First-principles data

HSE06 run on orthorhombic chromium orthovanadate (space group Cmcm, #63) finished: calculated band gap = 3.12 eV [measured: band gap = 2.62 eV (orthorhombic CrVO4-type (phase III), powder, 300 K, optical absorption)]
optB88-vdW run on W4S3Se5 (space group P3m1, #156), biaxial ε_∥ = -1%, (0001) plane finished: calculated band gap = 0.80 eV
revPBE run on VWC (space group Pmn21, #31), uniaxial [100] strain of -1.6% finished: calculated band gap = 0.00 eV
PBEsol run on AlGaN2 (space group R-3m, #166), same cell size and shape as ScGaN2 finished: calculated band gap = 1.06 eV
GW (G0W0@PBE) run on KLiTe (space group P4/nmm, #129) finished: calculated band gap = 3.93 eV
HSE03 run on In2AlAs3 (space group Imm2, #44) finished: calculated band gap = 0.99 eV
HSE06+D3(BJ) run on MgSn5O6 (space group Cm, #8), uniaxial [010] strain of +2.4% finished: calculated band gap = 1.97 eV
revPBE run on Bi2TaNbO8 (space group Pm, #6), uniaxial [100] strain of -3% finished: calculated band gap = 2.10 eV
HSE06@PBE run on MgCdZn2Te4 (space group P3m1, #156) finished: calculated band gap = 1.59 eV
LDA run on NaCl-type barium monoselenide finished: calculated band gap = 1.72 eV [measured: band gap = 3.7 eV]
PBE run on Si7C4Ge3 (space group R3m, #160), biaxial ε_∥ = -2.25%, (0001) plane finished: calculated band gap = 0.00 eV
HSE03 run on CuPt-ordered GaAlAs2, -2.25% strain along the [0001] axis, no transverse cell relaxation finished: calculated band gap = 1.58 eV
HSE06@PBE run on CaF2 (calcium difluoride) (space group Fm-3m, #225), biaxial ε_∥ = +2.4%, (001) plane finished: calculated band gap = 9.16 eV [measured: unstrained CaF2 (Fm-3m): band gap = 12.2 eV]
PBEsol run on Ti4In2SiO (space group P-3m1, #164) finished: calculated band gap = 0.00 eV
PBE run on Fe3Co2Ni7 (space group Pmmm, #47) finished: calculated band gap = 0.00 eV
AM05 run on FeNi3B2 (space group Fmm2, #42), uniaxial [010] strain of +1% (remark: not the ground state) finished: calculated band gap = 0.00 eV